1. G-La2Si2O7 (P21/c): DFT-HSE06 atomic volume 14.4 Å3/atom; vs measured: La2Si2O7 (P-1): volume 13.17 Å³/atom (diffraction)
2. orthorhombic BaCaTi<sub>2</sub>O<sub>6</sub> (Amm2): DFT-HSE06 atomic volume 12.8 Å3/atom
3. orthorhombic Ag<sub>2</sub>HgGeTe<sub>2</sub>S<sub>2</sub> (Fmm2), no spin: DFT-r2SCAN atomic volume 27.7 Å3/atom
4. triclinic Mo<sub>11</sub>CoSi<sub>24</sub> (P1): DFT-r2SCAN atomic volume 13.2 Å3/atom
5. rhombohedral MgNiO<sub>2</sub> (R-3m): r2SCAN+U atomic volume 9.2 Å3/atom
6. tetragonal Ag<sub>2</sub>CuPSe<sub>4</sub> (I-4): DFT-r2SCAN atomic volume 23.3 Å3/atom
7. cubic PdSbAs (P2<sub>1</sub>3): DFT-r2SCAN atomic volume 20.6 Å3/atom
8. tetragonal Sr<sub>4</sub>Nb<sub>3</sub>O<sub>10</sub> (I4/mmm): DFT-r2SCAN atomic volume 13.8 Å3/atom